Computed values

| Compound | Symmetry | System | Functional | Remark | Calculated widest gap near the Fermi level [eV] | Calculated gap between filled and empty levels [eV] | experiment |
|---|---|---|---|---|---|---|---|
| CuSiO3 | Pmma | V substituting for Si, 1 in 8 | r²SCAN+rVV10 | not the ground state; doubtful | 0.746 | 0.390 | undoped CuSiO3 (dehydrated dioptase, R-3): band gap = 3.52 eV (powder, 300 K, UV-VIS reflectance) |
| CdI2-type SiS2 | P-3m1 | C substituting for S, 1 in 48 | DFT-LDA | - | 0.641 | 0.641 | - |
| Cu2CdSnS2Se2 | C2 | Br substituting for Se, 1 in 8 | GGA-PBEsol | - | 0.222 | 0.000 | - |
| SiO2 | C2 | Se substituting for Si (site 4 of 4), 12.5% Se | LC-ωPBE | - | 11.40 | 11.40 | undoped SiO2 (hexagonal, P3121): band gap = 8.9 eV (direct) |